Formula; Space group; System; Method; Remark; Calculated minimum vertical band gap [eV]; expt.
rhombohedral HgBa2B2O6; R-3m, rhombohedral; -; PBE0@PBE; -; 3.972; -
trigonal W2SeTe3; P3m1, trigonal; -; HSE06@PBE; -; 1.340; -
β-tridymite SiO2; P6_3/mmc, hexagonal; at 4 GPa; rSCAN; -; 6.093; SiO2 (P42/mnm) at ambient pressure: optical gap 8.75 eV (single crystal, 290 K, optical absorption threshold)
orthorhombic CuMgP; Pnma, orthorhombic; +5.4% shear strain between [001] and [010]; HSEsol; -; 1.352; -
hexagonal MoWSe4; P-6m2, hexagonal; -; GW (G0W0 from PBE); -; 1.793; MoWSe4 (alloy, P63/mmc): smallest direct gap 1.56 eV (optical absorption at room temperature)
rhombohedral BiLi3Se3; R3c, rhombohedral; -; PBE0; -; 3.916; -
B1 RbCl; -; -; r2SCAN; -; 5.557; band gap 8.2 eV (rocksalt, 80 K, direct, Γ15(3/2)-Γ1 interband threshold, optical absorption)
orthorhombic Hf2SrBa3O8; Amm2, orthorhombic; -; HSE06@PBE; -; 5.300; -
orthorhombic InI; Cmcm, orthorhombic; -; GW (G0W0 from PBE); -; 2.077; -
orthorhombic AlBN2; Pmma, orthorhombic; at 4.5 GPa; HSE06@PBE; -; 3.972; -
rock-salt BaTe; Fm-3m; -; GW (G0W0 from PBE); -; 3.039; -
orthorhombic ZnCl2; Ibam, orthorhombic; -; HSE06; -; 5.642; -
monoclinic TiHfSrBaO6; Cm, monoclinic; -; PBE; doubtful: the cell may not be fully relaxed; 2.437; -
orthorhombic ZnMgSSe; Pmm2, orthorhombic; -; PBEsol+SOC; -; 1.772; -
galena (PbS); Fm-3m; -; r2SCAN; -; 0.702; smallest direct gap 0.41 eV (rocksalt, 300 K)
rhombohedral Sc2O3; R3m, rhombohedral; -2.4% uniaxial strain along [11-20]; PBEsol; -; 3.536; unstrained Sc2O3 (bixbyite, Ia-3): band gap 6.3 eV
tetragonal SnHfC2O8; I-4m2, tetragonal; at 1.5 GPa; r2SCAN; -; 4.028; -
Cu2InAlO4; P-3m1; -; PBE0; -; 4.177; -
WSe2; -; free-standing 2D crystal; HSE06@PBE; -; 2.090; -
Li2ClF; P4/mmm; +1.5% uniaxial strain along [100]; PBE+D3(BJ); -; 6.763; -
rhombohedral Ru4GeSi3; R3, rhombohedral; +4.5% uniaxial strain along [0001]; PBEsol0; doubtful: the step to a band edge, which was taken from another method's bands, may not hold here; 1.308; -
orthorhombic SnO; Pmn2_1, orthorhombic; +1% uniaxial strain along [001]; PBE+D3(BJ); -; 1.855; unstrained SnO (P4/nmm): smallest direct gap 2.27 eV
tetragonal ZrOS; P4/nmm; +3% uniaxial strain along [110]; HSE06@PBE; -; 1.890; -
orthorhombic Ba2Cs2Cl5Br; Cmmm, orthorhombic; on the lattice of Cs2Pb2Cl5Br; HSE06@PBE; -; 5.790; -